r2SCAN predicts that TmNiSb (F-43m) (at 300 K) has a phononic part of the thermal conductivity of 11 W/(m·K), a κ_lat without phonon-isotope scattering of 11 W/(m·K), a lattice thermal conductivity at a grain size of 100 nm of 7.0 W/(m·K), a phonon thermal diffusivity Dph of 5.5 mm²/s, a CV of 1.96 MJ/(m³ K) and an anharmonic phonon line width in % of frequency (heat-capacity-weighted average) of 0.88. As measured, it has a thermal conductivity of 4.4 W/(m K) (295 K, measured total).

PBEsol with spin–orbit coupling predicts that rock-salt CdTe has a TCR at room temperature of 0.34 % per K, a 77 K resistivity of 22 μΩ-cm, a resistivity of a 8 nm nanowire along the most favorable of the three axes at room temperature of 110 μΩ-cm, a current-weighted electron mean free path at room temperature of 2.3 nm, a Drude scattering time τ at room temperature of 3.0 fs and a κe (Wiedemann–Franz, 300 K) of 7.7 W/(m·K).

r2SCAN predicts that BiAlRhO6 (P-31c, no. 163) has an average phonon frequency of the Bi atoms of 127 1/cm, an average phonon frequency of the Al atoms of 383 1/cm, an average phonon frequency of the Rh atoms of 273 1/cm and an average phonon frequency of the O atoms of 442 1/cm.

r2SCAN predicts that ordered In0.5Ga0.5N (I-42d, no. 122) (T/K = 300) has a frequency at 50% cumulative lattice thermal conductivity for 100 nm grains of 116 1/cm and a frequency at 90% cumulative lattice thermal conductivity for 100 nm grains of 216 1/cm.

r2SCAN gives zircon-type ScVO4 (I41/amd, no. 141) a static dielectric constant ε0 of 18.

r²SCAN with spin–orbit coupling gives holes in the valence band of ordered HgGe0.5Si0.5As2 (I-4, no. 82) (remark: The undoped crystal's own electrons and holes change the coefficient by 10 μV/K or more up to 10¹⁹ per cm³ at 300 K, up to 10¹⁹ at 600 K and up to 10²⁰ at 900 K, and the second set's often at heavier doping and lower temperature too. Those values, of which some even have their sign reversed, hang on the gap, and on giving electrons and holes the same relaxation time. r2SCAN usually makes a gap too narrow) a Seebeck coefficient at 900 K and a carrier concentration of 1e+18 cm⁻³ of -39 μV K⁻¹, a Seebeck coefficient at 900 K and a carrier concentration of 1e+19 cm⁻³ of 36 μV K⁻¹, a Seebeck coefficient at 900 K and a carrier concentration of 1e+20 cm⁻³ of 207 μV K⁻¹ and a Seebeck coefficient at 900 K and a carrier concentration of 1e+21 cm⁻³ of 107 μV K⁻¹.

HSE06 with spin–orbit coupling gives As2Se2S (C2/m, no. 12) a thermoelectric power of the undoped crystal at 600 K of -569 μV K⁻¹ and a thermoelectric power of the undoped crystal at 900 K of -398 μV K⁻¹.

r2SCAN predicts that BaZnGe (P63/mmc, no. 194) has an intrinsic resistivity at 300 K of 68 μΩ-cm.